First-principles data

PBE predicts that Na2NbO6Ta (P4/mmm, no. 123) has a minimum optical phonon frequency ω_min at the Γ point (imaginary modes negative) of -175.5 cm⁻¹ and an average high-frequency dielectric constant of 5.690.
PBEsol gives CuAu-ordered AlAs2Ga (P-4m2, no. 115) (-1% (001) biaxial strain) a computed lowest direct band-gap energy E_dir of 1.038 eV.
PBE gives VF2Cl (P4/mmm) a total magnetic moment per atom of 0.50 μB per atom.
r2SCAN predicts that strontium titanium oxide (P63/mmc, no. 194) has a hole effective mass (harmonic mean over directions) of 1.513 m_e.
HSE06 predicts that SiC7 (P-43m) has a computed lowest direct band-gap energy E_dir of 4.405 eV.
PBE gives GeN8Si5 (Pm, no. 6) (under uniaxial strain of +2% in the [010] direction) a V/N of 11.1 A^3/atom.
SevenNet-l3i5+D3(BJ) (machine-learned potential) predicts that Mo2Nb2O11 (R-3m, no. 166) has a V/N of 16.0 A^3/atom.
In the lab, AlGaO3 (alloy, R-3c) shows a band gap of 6.45 eV (film, XPS energy-loss onset). HSE06@PBE gives AlGaO3 (R-3, no. 148) a computed band gap E_g of 5.47 eV.
PET-MAD-S 1.6 (machine-learned potential) gives AgI2Rb (P-3m1, no. 164) a minimum optical phonon frequency ω_min at the Γ point (imaginary modes negative) of 49.21 cm⁻¹.
LDA predicts that BiFeMoP (P3m1, no. 156) ([0001], [1-100] shear strain component = +1.12%) has a density of states at the Fermi level of 0.643 states/eV per atom, a mean Fermi velocity ⟨v_F⟩ of 2.375 10⁵ m/s and a maximum local spin moment of 0.000 μ_B.
PBEsol gives AlGaIn2S6 (R3, no. 146) (R3 ordered phase, 88% dissimilar pairs) an enthalpy of formation of -0.68 eV atom⁻¹.
PET-OMat-S (machine-learned potential) gives Mg3SSe7Zn5 (Pm, no. 6) a V/N of 24.4 A^3/atom.